Computed values

revPBE predicts that SiC (space group P63/mmc) (remark: doubtful: it includes the strain energy of another functional's geometry) has a relative energy vs. the wurtzite polymorph of 797.9 meV per atom. When unstrained IrO2 (P42/mnm) is measured, the volume is 10.68 Å³/atom (diffraction). MACE-MPA-0 (machine-learned potential) predicts that IrO2 (space group P42/mnm) (-1.2% biaxial strain in the (001) plane) has a cell volume per atom of 11 Å3/atom. r²SCAN predicts that phi-AgIn2 (space group #140) has a DOS within ~0.2 eV of E_F of 0.387 states/eV per atom. PET-OMAD-S (machine-learned potential) gives scheelite strontium tungstate (space group #88) a G_Hill of 30.29 GPa, a Young's modulus (Voigt–Reuss–Hill average) of 79.33 GPa, a C11 of 116.5 GPa, a C12 of 63.94 GPa, a C13 of 42.62 GPa and a C33 of 100.6 GPa. GGA-PBEsol predicts that Na2LiCo3O6 (space group C2/m) has a G_Hill of 91.33 GPa, a Young's modulus (Voigt–Reuss–Hill average) of 228.8 GPa, a max. Γ phonon freq. (computed cell) of 593.7 cm-1, an enthalpy of mixing ΔH_mix from the R-3m end members LiCoO2 and NaCoO2 of 20.41 meV per atom, a VRH Poisson's ratio of 0.253 and a polycrystalline P-wave velocity of 7.375 km/s. GGA-PBEsol predicts that Li2CuSb (space group #216) has a formation enthalpy of -0.4 eV/atom. As measured, BaSe (Fm-3m) has a volume of 35.94 Å³/atom (diffraction). LDA gives rock-salt barium selenide (space group #225) a cell volume per atom of 34 Å3/atom. PET-OMAD-S (machine-learned potential) predicts that Mg3ScB8 (space group #191) has a G_Hill of 137.4 GPa, a Young's modulus (Voigt–Reuss–Hill average) of 321.6 GPa, a C11 of 444.8 GPa, a C12 of 66.71 GPa, a C13 of 32.04 GPa and a C33 of 330.8 GPa. Measurements on AlSb (F-43m) at ambient pressure find a shear modulus of 31.9 GPa, a Young's modulus of 83 GPa (polycrystal, 298 K), a C11 of 89.4 GPa (300 K) and a C12 of 44.2 GPa (single crystal, 298 K, adiabatic). Measurements on AlSb (sphalerite, F-43m) at ambient pressure find a C44 of 41.55 GPa (300 K, ultrasonic wave propagation). GGA-PBEsol predicts that aluminum antimonide (P = 2 GPa) has a G_Hill of 29.28 GPa, a Young's modulus (Voigt–Reuss–Hill average) of 76.00 GPa, a C11 of 89.04 GPa, a C12 of 49.41 GPa and a C44 of 38.05 GPa. GGA-PBEsol gives CdCN2 (space group R-3m) (at 20 GPa) (remark: without LO-TO splitting) a highest optical phonon frequency at Γ of 2197 cm-1. As measured, CaMg2As2 (P-3m1) has a volume of 23.26 Å³/atom (diffraction). r²SCAN gives CaMg2As2 (space group #164) a cell volume per atom of 23 Å3/atom. r²SCAN gives NiAs-type scandium monotelluride (space group #194) a DOS within ~0.2 eV of E_F of 0.700 states/eV per atom, a mean carrier speed at the Fermi energy of 3.653 10⁵ m/s, a ħω_p (directional average) of 3.105 eV, a bare in-plane plasma frequency ω_p,ab of 2.595 eV, a c-axis Drude plasma frequency of 3.932 eV and an orientation-averaged ρλ product of 20.32 10⁻¹⁶ Ω m².